Simulation summary

- zinc blende PbTe: DFT-LDA computed minimum direct energy gap 1.090 eV; vs observed: PbTe (rocksalt, Fm-3m): smallest direct gap 0.32 eV (300 K)
- HfNbP2 (P-6m2), -0.75% uniaxial strain along [1-100]: DFT (PBEsol) ⟨ε⊥⟩ 0.227 %
- tetragonal TiCo2Al (P4/mmm, tetragonal), (110) biaxial strain, ε = +3%: EAM (force field) volume 13.9 A^3/atom
- rhombohedral Ag5FeF8 (R-3m, rhombohedral): PBE+U magnetic moment per atom 0.36 μB per atom
- monoclinic ordered Ge1.5Si1.5N4 (Cc, monoclinic), (100) biaxial strain, ε = +1%: DFT (PBE) maximum distance from N to its first-shell neighbors 1.892 Å, strain perpendicular to the (100) plane -0.651 %
- TaNb3N4 (Pm): PET-OMat-S (machine-learned potential) softest optical mode frequency at q = 0 (negative if unstable) 88.94 cm-1
- SnSi7 (R3): PET-OMat-S (machine-learned potential) volume 19.9 A^3/atom
- tetragonal In4Sb3Bi (P-4m2, tetragonal): SevenNet-0+D3(BJ) (machine-learned potential) G_Hill 10.97 GPa, isotropic Young's modulus in the Voigt–Reuss–Hill (VRH) scheme 30.19 GPa, second-order elastic constant C11 56.22 GPa, second-order elastic constant C12 29.91 GPa, second-order elastic constant C13 35.43 GPa, second-order elastic constant C33 52.42 GPa
- rhombohedral Cr2Se3: DFT (r2SCAN) maximum site-projected spin moment 3.236 μB; vs observed: ordered moment 2.6 μB (for Cr, 6.5 K, quoted from the magnetic structure study of Adachi et al.)
- BaGdAuSe3 (Cmcm): PBE+U maximum site-projected spin moment 6.870 μB
- monoclinic Sr2Hf2Pb2Bi (Cc, monoclinic), sheared by +3% between the [001] and [010] axes: DFT (PBE) mean nearest-neighbor separation 3.056 Å, distance from bismuth to the closest atom in its first coordination shell 3.006 Å, maximum distance from Bi to its first-shell neighbors 3.419 Å
- ZrSeTe, free-standing 2D crystal, using the TiSeTe cell parameters: DFT-LDA electronic DOS in a window of about ±0.2 eV centered on the Fermi energy 0.374 states/eV per atom
- rock salt LuTe: revPBE (remark: without LO-TO splitting) highest-frequency Γ mode without LO–TO splitting 139 cm-1
- orthorhombic ordered LiTa0.5Nb0.5O3 (Amm2, orthorhombic): SevenNet-0 (machine-learned potential) volume 14.7 A^3/atom
- YAlO3 (R32), +1% biaxial strain in the (0001) plane: MACE-MPA-0 (machine-learned potential) strain-induced change in total energy 2.407 meV atom⁻¹, avg. in-plane stress (+ = tension) 3.263 GPa
- Pt3In3Sn2 (Pmm2), -0.5% biaxial strain in the (100) plane: DFT (PBE) (remark: doubtful: the k-mesh, or the interpolation on it, may be too coarse) strain-induced change in total energy 0.494 meV atom⁻¹, avg. in-plane stress (+ = tension) -0.389 GPa